Simulation summary

Calculations on GeSi7 (No. 38) with DFT-PBEsol (remark: without LO-TO splitting) yield an ω_max(Γ) of 500 cm^-1. Calculations on cinnabar-type mercuric telluride (+1% biaxial strain in the (0001) plane) with DFT-PBE yield an atomic volume of 34.3 Å3/atom. Measurements on unstrained HgTe (F-43m) find a volume of 33.70 Å³/atom (diffraction). With MACE-MPA-0 (machine-learned potential), we obtain for CoMnV2O7 (C2) (+1.5% uniaxial strain along [010]) an atomic volume of 13.1 Å3/atom. Calculations on hexagonal germanium oxide with PBE0 yield a calculated band gap of 5.84 eV. When it is measured, the band gap is 6.6 eV (hexagonal, quartz type). With rev-vdW-DF2, we obtain for molybdic oxide (No. 63) (+1.2% shear strain between [100] and [001]) a nearest-neighbor distance averaged over all atoms of 1.802 Å, a distance from molybdenum to the closest atom in its first coordination shell of 1.679 Å and a distance from molybdenum to the furthest atom in its first coordination sphere of 1.679 Å. Calculations on PbSi9 (I-4) with GFN1-xTB (tight binding) (remark: doubtful: the gap is so narrow that the bands may be inverted) yield a me* of 0.65 m0. With MACE-MPA-0 (machine-learned potential), we obtain for orthorhombic strontium zirconium oxide (No. 62) a bulk modulus K of 148 GPa. As measured, it has a bulk modulus of 157 GPa (powder, quoted from McKnight et al. and Knight and Bull). Calculations on Cu2Zn (No. 139) (on the lattice of MgCu2) with DFT-PBEsol yield an average DOS within approximately ±0.2 eV of the Fermi level of 0.311 states/eV per atom.